| crystal | space group | system | theory | remark | result | lab value |
|---|---|---|---|---|---|---|
| Al<sub>3</sub>AsSe<sub>3</sub> | R3m | (11-20) surface plane | r2SCAN+rVV10 | - | surface energy σ 0.9 J/m2 | - |
| Mg<sub>6</sub>NbO<sub>8</sub> | Cmme | - | r²SCAN | - | formation energy -2.9 eV per atom | - |
| lithium thioindate (LiInS<sub>2</sub>) | Fd-3m | - | r²SCAN | - | V/N 19 Å³/atom | LiInS2 (Pna21): volume = 22.43 Å³/atom (diffraction) |
| ScVN2 | P63/mmc | - | r²SCAN | - | G 197 GPa; elastic modulus (E) 477 GPa | - |
| Na<sub>2</sub>YO<sub>2</sub> | P-3m1 | - | r2SCAN+rVV10 | - | V/N 18 Å³/atom | - |
| BeSiS<sub>3</sub> | I-42d | - | HSE | - | theoretical direct band gap 3.69 eV | - |
| cubic europium titanate | - | - | r²SCAN | the magnetic order is undecided | net magnetic moment μ 0.0 μB/atom | EuTiO3 (perovskite, slightly tetragonal at low temperature, I4/mcm): saturation moment per atom = 1.346 μB (powder, SQUID magnetometry) |
| Na<sub>7</sub>BiMg<sub>2</sub>HgTeO<sub>12</sub> | P2 | temperature: 300 | Boltzmann equation in r2SCAN | - | mean phonon thermal conductivity at 300 K calculated with the r2SCAN functional 2.27 W m-1 K-1; mean relative phonon linewidth at 300 K (r2SCAN) 2.9 %; proportion of κ<sub>L</sub> due to wave-like phonon tunnelling at 300 K (Boltzmann equation, r2SCAN) 18.51 % | - |
| AlB2-type BaGa2 | P6/mmm | - | r2SCAN+rVV10 | - | net magnetic moment μ 0.0 μB/atom | - |
| AlSrBa3AsO8 | Pc | temperature: 300 | Boltzmann equation in PET-MAD, on a structure that the potential relaxed and DFT didn't | - | direction-averaged lattice thermal conductivity at 300 K from the phonon BTE with a machine-learning interatomic potential 0.97 W m-1 K-1; highest principal lattice thermal conductivity at 300 K from the Peierls–Boltzmann equation with a machine-learned force field 1.14 W m-1 K-1; phonon thermal conductivity κ<sub>ph</sub> in the direction where it is lowest, from the Boltzmann equation with an ML potential at 300 K 0.79 W m-1 K-1; κ<sub>L</sub> anisotropy (max/min) at 300 K from the phonon BTE with an ML potential 1.45; isotopically pure mean κ<sub>L</sub> at 300 K (MLIP, BTE) 0.97 W m-1 K-1; MLIP-BTE average phonon linewidth normalized by frequency at 300 K 4.37 % | - |
| HgCdAs<sub>2</sub>P<sub>2</sub> | C2 | - | r2SCAN+rVV10 | - | V/N 23 Å³/atom | - |
| Ga<sub>3</sub>AsS<sub>3</sub> | P6<sub>3</sub>mc | - | DD-RSH-CAM with spin-orbit coupling | - | theoretical band gap E<sub>g</sub> 2.8 eV | - |
| vanadium monoxide (VO) | Pmmn | temperature: 300, mass of: O, mass: 4.0 | Boltzmann equation in r2SCAN+U, with O's mass set to 4 | without scattering by spins | κ<sub>lat</sub>,b(300 K) from r²SCAN+U BTE calculations with the mass of one atomic species changed 121.43 W m-1 K-1; r²SCAN+U Boltzmann transport lattice thermal conductivity κ<sub>lat</sub> along c at 300 K with one element assigned a different mass 92.09 W m-1 K-1 | - |
| KGaSb<sub>4</sub> | Pnma | - | r2SCAN+rVV10 | - | formation energy -0.3 eV per atom | - |
| ordered Sc<sub>0.5</sub>Al<sub>0.5</sub>N | Pna2<sub>1</sub> | - | r²SCAN | - | highest piezoelectric coupling k² for thickness-longitudinal vibration 28.9 %; highest longitudinal piezoelectric charge constant 46.3 pC/N; piezoelectric coefficient e<sub>33</sub> along the direction of its maximum 3.01 C/m2; highest e<sub>31</sub>,f of a substrate-clamped film 3.54 C/m2; g<sub>33</sub>,max 153.1 mV m/N; maximum energy harvesting figure of merit e<sub>31</sub>,f²/ε 65.1 GPa | - |
| Hf<sub>2</sub>ZrO<sub>3</sub> | P-62m | temperature: 300 | Boltzmann equation in the hybrid HSE06 | - | directionally averaged HSE06 κ<sub>L</sub> at 300 K 29.0 W m-1 K-1; lowest principal lattice thermal conductivity (LTC) at 300 K from an HSE06 phonon BTE calculation 27.98 W m-1 K-1; κ<sub>L</sub>,max/κ<sub>L</sub>,min at 300 K (HSE06, BTE) 1.11; average phonon linewidth-to-frequency ratio at 300 K from the Boltzmann transport equation with HSE06 0.58 %; ratio of coherences' conductivity κ<sub>C</sub> to total lattice thermal conductivity at 300 K (Boltzmann equation, HSE06) 0.29 % | - |